First-principles data

Within B3LYP, a neutral Sc_In center in ScInAl2N4 (I-4, no. 82) (32 atoms per supercell) is found to have a calculated widest gap near the Fermi level of 4.457 eV and a calculated gap between filled and empty levels of 4.457 eV. A Ba_Na center (site 1 of 2) in sodium octafluoroprotactinate(V) (I4/mmm, no. 139) (on 1 of 6 sublattice sites) was studied in DFT (PBEsol), where its calculated widest gap near the Fermi level equals 4.996 eV and its calculated gap between filled and empty levels equals 0.000 eV. A neutral V_Al center in zinc-blende aluminum arsenide (54 atoms per supercell) was studied in HSE06 hybrid DFT, where its calculated widest gap near the Fermi level equals 1.305 eV, its calculated gap between filled and empty levels equals 0.771 eV, its net spin moment of the cell equals 3 μB and its largest spin moment on one atom equals 0.304 μB. Experimentally, undoped AlAs (cubic, F-43m) has a band gap of 2.16 eV (indirect). A neutral Te vacancy (site 1 of 3) in WMoSeTe3 (P3m1) (24-atom cell) was studied in HSE06@PBE, where its calculated widest gap near the Fermi level equals 0.759 eV and its calculated gap between filled and empty levels equals 0.759 eV. Within r2SCAN meta-GGA, a Cd_Ga center in ordered Al1.5Ga0.5O3 (R3, no. 146) (on 1 of 4 sublattice sites) is found to have a calculated widest gap near the Fermi level of 4.841 eV and a calculated gap between filled and empty levels of 0.000 eV. As measured, Al1.5Ga0.5O3 (alloy, R-3c) has a band gap of 7.88 eV (film, XPS energy-loss onset). Within DFT-LDA, a Cu_Li center in Li3NbS4 (P-43m, no. 215) (on 1 of 12 sublattice sites) is found to have a calculated widest gap near the Fermi level of 2.223 eV and a calculated gap between filled and empty levels of 2.223 eV. A neutral Li_i center in InAlAsP (Pmm2, no. 25) (32 atoms per supercell) was studied in DFT (PBE), where its calculated widest gap near the Fermi level equals 1.107 eV and its calculated gap between filled and empty levels equals 0.000 eV. Within B3LYP, ordered Ge1.5Si1.5N4 (Imm2, no. 44) is found to have a calculated widest gap near the Fermi level of 3.966 eV and a calculated gap between filled and empty levels of 3.966 eV. ordered Cd0.5Hg0.5S (Cm, no. 8) (+0.8% biaxial strain in the (10-10) plane) was studied in HSEsol, where its calculated widest gap near the Fermi level equals 1.048 eV and its calculated gap between filled and empty levels equals 1.048 eV. Within PBEsol0, a neutral O_i center in ordered Cd0.5Hg0.5Se (P1, no. 1) (24 atoms per supercell) is found to have a calculated widest gap near the Fermi level of 1.293 eV and a calculated gap between filled and empty levels of 1.293 eV. Within HSE06 hybrid DFT, cubic strontium chloride is found to have a calculated widest gap near the Fermi level of 6.609 eV and a calculated gap between filled and empty levels of 6.609 eV. In experiments on it, the band gap is 7.5 eV. A C_N center (next to 3 Ge and 1 Sn) in SnGe2N4 (Imma, no. 74) (on 1 of 16 sublattice sites) was studied in HSE06 hybrid DFT, where its calculated widest gap near the Fermi level equals 0.767 eV, its net spin moment of the cell equals 1 μB and its largest spin moment on one atom equals 0.308 μB. Within r2SCAN meta-GGA, silicon (R-3m, no. 166) (+1% biaxial strain in the (111) plane) (remark: doubtful: the k-points may have missed a band edge, or a crossing of bands) is found to have a calculated widest gap near the Fermi level of 0.793 eV and a calculated gap between filled and empty levels of 0.793 eV. As measured, unstrained Si (phase not stated) has a band gap of 1.12 eV (indirect, intrinsic). InGaO3 (R3c, no. 161) was studied in DFT (PBE), where its calculated widest gap near the Fermi level equals 1.781 eV and its calculated gap between filled and empty levels equals 1.781 eV. In experiments on InGaO3 (β-Ga2O3 type, C2/m), the band gap is 3.3 eV (approximate). Within r²SCAN+SOC, a Sb_Zn center in zinc metastannate (C2/m, no. 12) (on 1 of 6 sublattice sites) is found to have a calculated widest gap near the Fermi level of 1.800 eV and a calculated gap between filled and empty levels of 0.000 eV. As measured, undoped ZnSnO3 (R-3) has a band gap of 3.7 eV (powder, optical absorption). Within DFT (PBE), a neutral V_Na center in Na2AuAs (Cmcm, no. 63) (32 atoms per supercell) (remark: doubtful: the moment doesn't fit the electron count, so bands are partly filled on this k-mesh) is found to have a calculated widest gap near the Fermi level of 0.317 eV and a calculated gap between filled and empty levels of 0.000 eV. H substituting for O (next to 1 Ge, 1 Si and 1 Sn) in SnGeSi2O8 (Cmm2) (6.25% H) was studied in PBEsol0, where its calculated widest gap near the Fermi level equals 3.221 eV and its calculated gap between filled and empty levels equals 0.000 eV. A neutral V_O center (site 4 of 4) in ordered Hf0.5Ti0.5O2 (P21, no. 4) (24 atoms per supercell) was studied in HSE06 hybrid DFT, where its calculated widest gap near the Fermi level equals 3.469 eV and its calculated gap between filled and empty levels equals 0.445 eV. When Hf0.5Ti0.5O2 (orthorhombic, Pbcn) is measured, the optical gap is 3.42 eV (film, annealed, indirect allowed transition, XPS Hf:Ti 0.38:0.62, optical absorption). Within DFT-LDA, a Ga_Si center in Mg2GeSiN4 (Pc, no. 7) (on 1 of 4 sublattice sites) is found to have a calculated widest gap near the Fermi level of 3.220 eV and a calculated gap between filled and empty levels of 0.000 eV. Within HSE06@PBE, a neutral V_Se center (site 3 of 3) in ordered CdS0.5Se0.5 (P3m1, no. 156) (36 atoms per supercell) is found to have a calculated widest gap near the Fermi level of 1.769 eV and a calculated gap between filled and empty levels of 1.769 eV. Within B3LYP+D4, rubidium trifluoromethoxide (P21/c, no. 14) is found to have a calculated widest gap near the Fermi level of 8.501 eV and a calculated gap between filled and empty levels of 8.501 eV. Substitutional vanadium on the Mo site in a sheet of molybdenum diselenide (doped with 25% vanadium) was studied in r2SCAN meta-GGA, where its calculated widest gap near the Fermi level equals 0.725 eV and its calculated gap between filled and empty levels equals 0.065 eV. Within HSE06 hybrid DFT, a Bi_Sn center (site 1 of 2) in HfSn2GeO8 (Cmm2, no. 35) (on 1 of 4 sublattice sites) is found to have a calculated widest gap near the Fermi level of 1.638 eV and a calculated gap between filled and empty levels of 0.000 eV. Within DFT (PBE), Te substituting for Se in kieserite-type MgH2SeO5 (C2/c) (1 in 4) is found to have a calculated widest gap near the Fermi level of 2.892 eV and a calculated gap between filled and empty levels of 2.892 eV.